Simulation summary

We ran PW91 on the CaF2-type cobalt disilicide (110) surface (d_slab = 5.6 Å) and found that its electron work function is 4.9 eV. In the lab, CoSi2 (Fm-3m) shows a work function of 4.55 eV (polycrystal).

When the AlB2-type scandium diboride (11-20) surface (d_slab = 7.8 Å) is calculated with LDA, the electron work function is 3.9 eV. Experimentally, it has a work function of 5 eV (single crystal, (11-20) face, synchrotron X-ray photoemission).

When the (001) surface of In2Ga in I4/mmm (18.9 Å film) is calculated with r2SCAN+D3(BJ), the electron work function is 4.2 eV.

We ran r2SCAN on the (001) surface of S in Cmmm (15.5 Å film) and found that its electron work function is 6.1 eV. In the lab, S (Fddd) shows a work function of 5.4 eV.

When the orthorhombic platinum nickel germanide PtNiGe2 (010) surface in Pmc2_1 (d_slab = 11.9 Å) is calculated with LDA, the electron work function is 5.0 eV.

We ran PBEsol on the rhombohedral CSi3 (11-20) surface in R3m (d_slab = 6.8 Å) and found that its electron work function is 4.8 eV.

When the cubic silver selenide AgSe (110) surface in F-43m (d_slab = 12.4 Å) is calculated with PBEsol, the electron work function is 5.9 eV.

When the orthorhombic MoGeSi (010) surface in Cmmm (d_slab = 4.0 Å) is calculated with PBE, the electron work function is 4.5 eV.

We ran PBEsol on the tetragonal rubidium iron arsenide RbFe2As2 (101) surface in I4/mmm (d_slab = 3.6 Å) and found that its electron work function is 4.2 eV.

When the beta1-ZnNi (110) surface (d_slab = 7.5 Å) is calculated with LDA, the electron work function is 4.5 eV.

When the trigonal intermetallic PtCuSn2 (10-10) surface in P-3m1 (d_slab = 14.2 Å) is calculated with PBE, the electron work function is 4.4 eV.

We ran PBEsol on the trigonal ordered W0.5Mo0.5N (11-20) surface in P3m1 (d_slab = 7.3 Å) and found that its electron work function is 4.2 eV.

We ran LDA on a film, in (010) orientation, of intermetallic PdSn (thickness of about 8 Å, with substitution of the outermost Pd by Pt) and found that its electron work function is 4.7 eV.

When the monoclinic intermetallic RuCo4 (001) surface in C2/m (d_slab = 10.5 Å) is calculated with vdW-DF-C09, the electron work function is 4.2 eV.

When the monoclinic NbAsP (100) surface in C2/m (d_slab = 16.1 Å) is calculated with r2SCAN, the electron work function is 4.8 eV.

When the (11-20) surface of ThAl2 in P6/mmm (8.8 Å film) is calculated with r2SCAN+rVV10, the electron work function is 4.2 eV.

We ran LDA+SOC on the CuAu-type BiNa (101) surface (d_slab = 16.9 Å) and found that its electron work function is 3.6 eV.

When a two-dimensional structure of monoclinic Ga2AsI in Cm (layer count 2) is calculated with r2SCAN (remark: doubtful), the electron work function is 4.4 eV.

When the orthorhombic HfTi2CN2 (001) surface in Immm (d_slab = 13.9 Å) is calculated with PBE, the electron work function is 3.2 eV.

When a film, in (001) orientation, of titanium monocarbide (thickness of about 9 Å, with substitution of the outermost Ti by Zr) is calculated with WC, the electron work function is 3.4 eV.

We ran r2SCAN on the (111) surface of W in Pm-3n (5.5 Å film) and found that its electron work function is 4.4 eV. When W (Im-3m) is measured, the work function is 4.47 eV ((111) face).

We ran PBE on the cubic intermetallic MgLuYAl (110) surface in F-43m (d_slab = 5.1 Å) and found that its electron work function is 3.7 eV.

When a two-dimensional structure of monoclinic Hf2SSeTe2 in Cm (layer number N = 1) is calculated with rev-vdW-DF2, the electron work function is 5.0 eV.

We ran LDA on the Heusler AlNi2Mn (110) surface (d_slab = 4.0 Å) and found that its electron work function is 4.6 eV.

When a two-dimensional structure of monoclinic niobium tungsten telluride NbWTe4 in Cm (layer count 2) is calculated with vdW-DF-C09, the electron work function is 5.1 eV.

We ran PW91 on the B20 osmium monosilicide (001) surface (d_slab = 9.6 Å) and found that its electron work function is 4.9 eV.

We ran PBE on a sheet of TaS2 (under +1% of biaxial strain in its plane) and found that its electron work function is 6.0 eV.

We ran r2SCAN on the (001) surface of CrB-type CaSi in Cmcm (7.7 Å film) and found that its electron work function is 3.5 eV.

When the orthorhombic tungsten molybdenum oxide WMoO5 (010) surface in Amm2 (d_slab = 9.3 Å) is calculated with r2SCAN, the electron work function is 4.0 eV.

When a film, in (001) orientation, of ruthenium cobalt silicide RuCoSi2 (slab thickness of about 9 Å) is calculated with PBEsol, the electron work function is 4.6 eV.

When the orthorhombic PtIrGeSi (010) surface in Pmn2_1 (d_slab = 11.0 Å) is calculated with PBEsol, the electron work function is 4.8 eV.

We ran PBE on the (11-20) surface of Pb4SnSe5 in R-3m (6.4 Å film) and found that its electron work function is 4.1 eV.